Experimentally, LaRuSi (P4/nmm) has a volume of 20.92 Å³/atom (diffraction). Calculations on LaRuSi [P4/nmm] with r2SCAN+SOC yield a volume per atom of 22 Å^3/atom. As measured, LaP (Fm-3m) has a volume of 27.18 Å³/atom (diffraction). Calculations on B1 lanthanum monophosphide with PET-OMAD-S (machine-learned potential) yield a volume per atom of 27 Å^3/atom. With HSE06+D3(BJ), we obtain for LaFAt$_2$ [R3m] a volume per atom of 31 Å^3/atom. With vdW-DF2, we obtain for Nb$_2$Ru$_2$CN [Pm] a volume per atom of 14 Å^3/atom.